DFT results

| Crystal | Symmetry | System | Theory | Remark | Result | expt. |
|---|---|---|---|---|---|---|
| ScPd6Sb | P4/mmm | neutral O interstitial, 32-atom cell | N12 | - | density of states within about 0.4 eV of the Fermi level 0.436 states/eV per atom | - |
| IrAl$_3$ | P6$_3$/mmc | - | mTASK | - | density of states within about 0.4 eV of the Fermi level 0.151 states/eV per atom | - |
| Cr$_3$Rh$_4$ | I4/mmm | - | r²SCAN+rVV10 | - | density of states within about 0.2 eV of the Fermi level 0.902 states/eV per atom | - |
| Zr$_2$TiNi | P4mm | - | EAM (force field) | doubtful: it relaxed to a cell whose proportions differ from the given one's by over 8%; without LO-TO splitting | top optical phonon 249 cm-1 | - |
| Rh$_3$Ga | - | (111) thin film, thickness ≈ 13 Å | HSE12s | - | work function 4.9 eV | - |
| Pt | Fm-3m | (311) surface, 7.1 Å film | DFT-HSE06 | - | work function 5.7 eV | Pt (Fm-3m): work function 5.65 eV (photoelectric effect and contact potential difference) |
| Cu$_2$ZnSnO$_4$ | C2/m | Al$_{Zn}$, 1 of 4 replaced | WC | doubtful: it includes the strain energy of another functional's geometry | substitution energy -3.0 eV | - |
| Mg$_3$CdHgSeTe$_4$ | P1 | - | DFT-PBEsol | - | volume 32 Å³/atom | - |
| Pb$_3$Sn$_2$SeTe$_4$(100) slab | I4/mmm | t$_{film}$ = 8.9 Å | DFT-r2SCAN | - | mean distance to the nearest neighbour 2.981 Å; distance between the film's outermost nuclei 7.736 Å; shortest distance between two atoms 2.874 Å | - |
| Y2Sc8AlGaN12 | Cm | - | DFT-HSE06 | - | computed band gap 1.2 eV | - |
| Ag2AlGaS4 | C2 | - | PET-OMAD-S (machine-learned potential) | - | energy of mixing from AgGaS2 and AgAlS2 in the I-42d structure 1.397 meV/atom | - |
| γ-CuMoO4 | P-1 | - | r²SCAN+rVV10 | doubtful: it includes the strain energy of another functional's geometry | energy of formation -1.7 eV/atom | - |
| LiAuP$_2$ | C2/m | - | DFT-PBEsol | - | volume 18 Å³/atom | - |
| Zn$_5$S$_3$Se$_2$(100) slab | Imm2 | t$_{film}$ = 7.7 Å | DFT-r2SCAN | - | mean distance to the nearest neighbour 2.305 Å; distance between the film's outermost nuclei 6.386 Å; shortest distance between two atoms 2.256 Å | - |
| MnNi2Al3 | P4/mmm | Tl substituting for Al (13-fold site), 1 in 12 | DFT (LDA) | - | density of states within about 0.4 eV of the Fermi level 0.508 states/eV per atom; spin polarisation near the Fermi level -4.15 %; net spin moment of the cell 11.03 μB; largest spin moment on one atom 2.979 μB | - |
| PtPd$_4$Cu$_4$ | I4/mmm | neutral Pt$_{Cu}$, 27 atoms/cell | DFT-PBEsol | - | density of states within about 0.4 eV of the Fermi level 0.993 states/eV per atom | - |
| Ga5Al3As8 | R3m | - | DFT-HSE06 | - | computed widest gap near the Fermi level 1.639 eV; computed gap between filled and empty levels 1.639 eV | - |
| Mg6PtAg2 | P-3m1 | (10-11) surface, 3.7 Å film | r²SCAN+SOC | - | work function 3.3 eV | - |
| Ag$_5$In$_2$Sn$_2$ | P$\bar{1}$ | - | DFT-PBEsol | without LO-TO splitting | top optical phonon 146 cm-1 | - |
| Y2Ni2O7 | Fd-3m | P substituting for O (next to 2 Ni), 1 in 28 | PBEsol+DMFT | - | largest lasting moment of a d shell in the paramagnet 1.129 μB; largest instantaneous moment of a d shell 1.510 μB | - |
| Ag$_2$HgSiS$_2$Se$_2$ | C2 | Sb$_{Se}$, 1 of 8 replaced | WC | doubtful | net spin moment of the cell 0.324 μB; largest spin moment on one atom 0.118 μB | - |
| AuAl$_7$ | Fm$\bar{3}$m | neutral V$_{Al}$ (next to 10 Al and 2 Au), 64 atoms/cell | DFT-HSE06 | doubtful | density of states within about 0.4 eV of the Fermi level 0.331 states/eV per atom | - |
| Bi3InSe6 | P21/m | (010) surface, 4.1 Å film | DFT-HSE06 | - | computed smallest direct gap 1.919 eV | - |
| Zr$_6$NiSi$_5$ | Amm2 | middle dopant pair | DFT-PBEsol | doubtful | interaction energy of the pair (negative for attraction) 0.417 eV | - |
| Sc$_6$As$_2$PSb$_3$ | C2/m | - | MACE-MPA-0 (machine-learned potential) | - | shear modulus (Hill average) 44.00 GPa; Young's modulus (Hill average) 110.2 GPa; highest zone-centre vibration of the computed cell 282.4 cm⁻¹; energy of mixing from Sc2AsSb and Sc2PSb in the R-3m structure 2.382 meV/atom; Poisson's ratio (Hill average) 0.253; longitudinal speed of sound in a polycrystal 5.161 km/s | - |
| rubidium aluminate(110) slab | I$\bar{4}$2d | t$_{film}$ = 7.9 Å | DFT-HSE06 | - | mean distance to the nearest neighbour 1.987 Å; distance between the film's outermost nuclei 6.933 Å; shortest distance between two atoms 1.661 Å | - |
| germanium disulphide | I$\bar{4}$2d | Si$_{Ge}$, 1 of 16 replaced | DFT-r2SCAN | - | substitution energy -1.0 eV | - |
| In$_3$Ga$_3$Se$_4$Te$_2$ | Cm | two-dimensional structure, layer count 1 | r²SCAN+D3(BJ) | - | computed band gap 1.7 eV | - |
| monoclinic barium iridium trioxide | C2/m | - | DFT-r2SCAN | - | density of states within about 0.4 eV of the Fermi level 0.349 states/eV per atom; spin polarisation near the Fermi level -38.17 %; largest spin moment on one atom 0.595 μB | - |
| Sc$_4$CSe$_3$ | Cmmm | neutral V$_{Sc}$ (12-fold site), 32 atoms per supercell, pure elements as reference | r²SCAN+SOC | doubtful: it includes the strain energy of another functional's geometry | defect formation energy 2.0 eV | - |
| NaLiB12C2 | Pm | - | DFT-PBEsol | - | shear modulus (Hill average) 182.3 GPa; Young's modulus (Hill average) 417.6 GPa; highest zone-centre vibration of the computed cell 1469 cm⁻¹; energy of mixing from LiB6C and NaB6C in the Amm2 structure 0.371 meV/atom; Poisson's ratio (Hill average) 0.145; longitudinal speed of sound in a polycrystal 13.30 km/s | - |
| BaCe2ZnS5 | I4/mcm | neutral Ba vacancy, 36-atom cell | DFT-r2SCAN | - | net spin moment of the cell 6 μB; largest spin moment on one atom 0.826 μB | - |